PBE0 predicts that PZT 50/50 (P4/mmm, #123) has a calculated minimum direct energy gap of 4.079 eV.
WC gives marcasite-type ruthenium diarsenide (Pnnm, #58) a calculated minimum direct energy gap of 0.754 eV.
LDA predicts that cubic zinc sulfide (-0.5% isotropic strain within the (111) plane) has a calculated minimum direct energy gap of 2.073 eV. In experiments on unstrained ZnS (F-43m), the band gap is 3.7 eV (295 K, optical transmission).
rev-vdW-DF2 gives ZnSnO2 (P4mm, #99) a calculated minimum direct energy gap of 1.922 eV.